| Formula | Space group | System | Method | Remark | Result | experiment |
|---|---|---|---|---|---|---|
| Mg4CdBeS3Te3 | Cm | - | rSCAN | doubtful: it includes the strain energy of another functional's geometry | Cd5BeS3Te3–Mg5BeS3Te3 mixing energy (Cm endmembers as reference) 12.32 meV/atom | - |
| Ba2Pd4Sb3Sc | P-4m2, No. 115 | - | DFT (PBEsol) | - | formation energy from the elements -0.9 eV per atom | - |
| (100) AgAuH6Rb2 surface | I4/mmm, No. 139 | 5.8 Å thin film | HSE06 hybrid DFT | - | VBM depth below vacuum 5.4 eV | - |
| chalcopyrite AgGaSe2 | I-42d, No. 122 | Hg replacing Ag, dopant: Hg, 25% | r²SCAN+rVV10 | - | calculated maximum bandgap in the neighbourhood of the Fermi energy 0.347 eV; calculated energy gap between occupied and unoccupied states 0.000 eV | undoped AgGaSe2 (I-42d): band gap = 1.76 eV (single crystal, 295 K, optical absorption edge) |
| FeIn15Pt8 | F-43m, No. 216 | - | r2SCAN meta-GGA | - | lattice parameter a 12.75 Å | - |
| (110) AlMgNi2 surface | Fm-3m, No. 225 | 8.3 Å thin film | mBEEF | - | work function Φ 4.5 eV | - |
| (010) Al3CoNi3 surface | Imm2, No. 44 | 8.8 Å thin film | r2SCAN meta-GGA | - | work function Φ 4.5 eV | - |
| LaRh2P2 | P4/nmm | neutral La vacancy, 40-atom cell | AM05 | - | density of states within about 0.4 eV of the Fermi energy 0.583 states/eV per atom | - |
| MoV9 | C2/m, No. 12 | - | HSE06 hybrid DFT | - | volume per atom 13 A^3/atom | - |
| ordered Fr2KI0.5Cl2.5 | P-3m1, No. 164 | - | r2SCAN meta-GGA | - | orientationally averaged effective hole mass (harmonic average) 1.828 m0; polycrystalline shear modulus in the Voigt-Reuss-Hill approximation 6.21 GPa; Young's modulus E in the Hill approximation 16.24 GPa; elastic tensor component C11 21.21 GPa; elastic tensor component C12 8.25 GPa; elastic tensor component C13 12.12 GPa | - |
| Ni2V2O7 | C2/m | S substituting for O (2-fold site), 1 in 21 | DFT-LDA | - | calculated energy gap between occupied and unoccupied states 0.129 eV | - |
| Ni2Si | Pnma, No. 62 | Cu replacing Ni (site 1 of 2), 1-in-16 replacement | DFT (PBEsol) | - | energy of substitution 0.8 eV | - |
| Ga2Mn2Se5 | P-3m1, No. 164 | nanosheet, 2-layer-thick film | optB86b-vdW | not the ground state | magnetic moment 1.1 μ_B/atom | - |
| rhombohedral ClOY | - | N replacing O, 1-in-8 replacement | HSE06+D3 | - | lattice parameter a 3.792 Å; c 28.34 Å; average distance from the dopant site to its 4 nearest neighbors 2.305 Å; per-atom volume change ΔV/V0 0.755 % | - |
| Mg4MnN8Ta3 | R-3m, No. 166 | neutral Mn-on-Ta antisite defect, 32 atoms per supercell | HSEsol | - | total spin moment ms of the cell 12.52 Bohr magnetons; max. atomic spin moment ms 4.218 Bohr magnetons | - |
| Br4CoRh3Te4 | R3m, No. 160 | - | HLE17 | - | orientationally averaged effective hole mass (harmonic average) 1.680 m0 | - |